DFT results

When LuHf₂Ir₃Sn₃ (I4̄m2) is calculated with DFT (r2SCAN), the density is 12.47 g cm⁻³, the formation energy ΔEcp relative to the most competing phases is 45 meV per atom, the E_coh is 6.14 eV atom⁻¹ and the Fermi-level density of states is 1.22 per eV per atom.
When CsThBrCl3F (Pnma) is calculated with r2SCAN+rVV10, the density is 3.73 g cm⁻³ and the E_coh is 4.66 eV atom⁻¹.
When FeWN2 (P63/mmc) is calculated with r2SCAN+rVV10, the formation enthalpy is -0.39 eV atom⁻¹.
When LuAcCl₆ (P4₂/m) is calculated with r2SCAN+rVV10, the formation enthalpy is -2.73 eV atom⁻¹.
When rubidium hexafluorostannate(IV) (P3̄m1) is calculated with DFT (r2SCAN), the computed band gap is 6.50 eV.
When CsFeF₄ (I4̄2m) is calculated with hybrid DFT (HSE06), the computed band gap is 5.92 eV.
When MgPt₂WO₈ (C2/m) (no spin) is calculated with DFT (r2SCAN), the formation enthalpy is -1.40 eV atom⁻¹.
We ran DFT (r2SCAN) on Li₃OsO₄ (P2/c) and found that its maximum magnetic moment on an individual atom is 1.24 Bohr magnetons, its magnetisation μ0M is 0.00 T and its magnetic energy difference ΔE = E_other − EFM (lowest-energy other order) is -40 meV per magnetic atom.
When monoclinic manganese metagermanate is calculated with r2SCAN+U, the magnetic moment per atom is 0.00 Bohr magnetons per atom.
We ran r2SCAN linear response on KLaCuO₂(CO₃) (P4bm) and found that its magnon band width W_mag (linear-response method) is 368 meV, its linear-response Curie–Weiss temperature ΘCW is -297 K and its spin-wave velocity (linear response) is 113.2 km s⁻¹.
When cesium fluoborate (I4₁/amd) is calculated with DFT (PBE), the formation enthalpy is -3.03 eV atom⁻¹. When CsBF4 (Pnma) is measured, the formation enthalpy is -1887.8 kJ/mol, or -3.261 eV/atom (298 K).
When Ag₂RaSnS₄ (I4̄2m) is calculated with DFT (r2SCAN), the formation enthalpy is -0.90 eV atom⁻¹.
We ran DFT (PBE) on CeIr₄B₄ (P4₂/n) and found that its density is 13.44 g cm⁻³, its formation energy ΔEcp relative to the most competing phases is -49 meV per atom, its E_coh is 7.08 eV atom⁻¹ and its Fermi-level density of states is 0.78 per eV per atom.
When TaRhSb (Pnma) is calculated with DFT (r2SCAN), the εd of occupied Rh states is -3.23 eV.
When MgBeC (P4/nmm) is calculated with r2SCAN+rVV10, the formation enthalpy is 0.03 eV atom⁻¹.
When KOsO₃ (R3̄) is calculated with DFT (r2SCAN), the computed band gap is 0.86 eV.
We ran DFT (r2SCAN) on Nb₅VN₁₀ (Cm) and found that its formation enthalpy is -1.00 eV atom⁻¹.
We ran hybrid DFT (HSE06) on ordered MnSe₀.₅S₀.₅ (I4̄2d) and found that its computed band gap is 3.37 eV.
When MoBeSi (P4/nmm) is calculated with DFT (PBE), the formation enthalpy is -0.15 eV atom⁻¹.
We ran r2SCAN+U on Na₃Ni₃PtO₈ (C2/m) and found that its density is 5.81 g cm⁻³ and its formation energy ΔEcp relative to the most competing phases is 12 meV per atom.
We ran DFT (r2SCAN) on CaTa2N2 (R-3m) and found that its computed band gap is 0.00 eV.
We ran r2SCAN+rVV10 on Ba₃(BO₃)P (P6₃/mmc) and found that its volume is 22.0 A^3/atom. Experimentally, it has a volume of 22.13 Å³/atom (diffraction).
We ran DFT (r2SCAN) on calcium monoaluminate (I4̄) and found that its elastic shear modulus is 33 GPa and its E is 86 GPa.
We ran r2SCAN+rVV10 on Ba₃InB₉O₁₈ (P6₃/m) and found that its formation enthalpy is -2.80 eV atom⁻¹.